In2GaAlN4 [P3m1], +1% biaxial strain in the (0001) plane | MS2 | average electron effective mass: 0.09 m₀
GeBi2S2Te2 [No. 119] | PBEsol | a: 5.904 angstrom | c lattice constant: 10.89 angstrom | density ρ: 7.086 g cm⁻³ | mean nearest-neighbour (NN) spacing: 2.804 angstrom | shortest Te–neighbor distance in the first coordination shell: 2.979 angstrom | maximum first-shell bond length around tellurium: 3.126 angstrom
CrFeBi2 [No. 164], in the CrFeSb2 lattice | LDA (remark: doubtful: the run may have ended in a false, metastable or unconverged electronic or spin state) | density of states within about 0.2 eV of the Fermi energy: 1.971 states/eV per atom | Fermi velocity averaged over the Fermi surface: 1.540 10⁵ m/s | maximum local spin moment: 0.000 μ_B
CaAl2ZrO6 [No. 155] | PBE0@PBE | theoretical band gap Eg: 6.32 eV
Pt2S3Se [P3m1] | MACE-MPA-0+D3(BJ) (machine-learned potential) | ΔHf: -0.42 eV/atom
ZrTi2N3 [No. 164] | MACE-MPA-0 (machine-learned potential) | volume: 10.5 Å^3/atom
ZrSnP2Cl2, two-dimensional (2D) nanosheet, in the ZrTiP2Cl2 lattice | PBEsol (remark: doubtful) | workfunction: 4.88 eV
Tl2PbSnICl5 [Pmmm] | PBE | mh* (harmonic average over directions): 0.143 m₀
Hf2CSi [No. 166], under 8 GPa pressure | PBE | a: 3.247 angstrom | c lattice constant: 19.63 angstrom | density ρ: 11.04 g cm⁻³ | mean nearest-neighbour (NN) spacing: 2.382 angstrom | shortest Hf–neighbor distance in the first coordination shell: 2.259 angstrom | maximum first-shell bond length around hafnium: 2.259 angstrom
AgCuCl2 [No. 115] | PBE+D3(BJ) | lowest optical phonon frequency at Γ (imaginary shown as negative): -49.22 cm⁻¹
M'-LuTaO4 | PBEsol | ε(0): 17.7; vs lab value: static permittivity = 16.2 (M'-type fergusonite, P2/a, ceramic, 300 K, infrared reflectivity fit)
Ga5PSb4 [No. 160] | PET-OMat-S (machine-learned potential) (remark: without LO-TO splitting) | highest-frequency Γ mode without LO–TO splitting: 325 cm⁻¹
Ag6InSn [P4/mmm], -4.5% biaxial strain in the (001) plane | r²SCAN | volume: 18.0 Å^3/atom
HfTa2TiO8 [No. 35] | r²SCAN | theoretical band gap Eg: 0.00 eV
SnGeO2 [I4mm] | SCAN (remark: doubtful: it includes the strain energy of another functional's geometry) | energy relative to the ordered P4/nmm structure: -3.304 meV atom⁻¹
Hf2GeSiO8 [No. 119] | HSE06 | theoretical direct band gap: 6.785 eV
Ba2CaWSe6 [I4/m] | PBEsol | density ρ: 5.887 g cm⁻³ | mean nearest-neighbour (NN) spacing: 2.676 angstrom | a: 7.117 angstrom | c lattice constant: 10.83 angstrom | mean distance between the Se site and its first-shell neighbors: 2.506 angstrom
PtSeTe [No. 156], +2.4% strain applied along the [11-20] axis | MACE-MPA-0 (machine-learned potential) (remark: doubtful: it relaxed to a cell whose proportions differ from the given one's by over 8%) | total energy per atom referenced to zero strain: 3.987 meV atom⁻¹ | uniaxial stress (tension positive): 2.285 GPa
PtCoNi2 [No. 160] | PET-OMat-S (machine-learned potential) | ΔHf: 0.03 eV/atom
Al2TaVO8 [No. 3] | PBE | average electron effective mass: 2.93 m₀
Sn2CO2, two-dimensional (2D) nanosheet, under an in-plane biaxial strain of +6% | PBEsol | theoretical band gap Eg: 0.76 eV
Ge3C [P3m1] | PBE | density ρ: 5.373 g cm⁻³ | mean nearest-neighbour (NN) spacing: 2.151 angstrom | a: 3.641 angstrom | c lattice constant: 6.189 angstrom | avg. NN distance at the C site (4 neighbors): 2.142 angstrom
TaWMo2N4 [No. 156], -0.5% strain applied along the [0001] axis | PET-OMat-S (machine-learned potential) | volume: 10.3 Å^3/atom
elpasolite Cs2LiYCl6 [Fm-3m], -2.4% uniaxial strain along [001], other dimensions held | PBE (remark: without LO-TO splitting) | highest-frequency Γ mode without LO–TO splitting: 274 cm⁻¹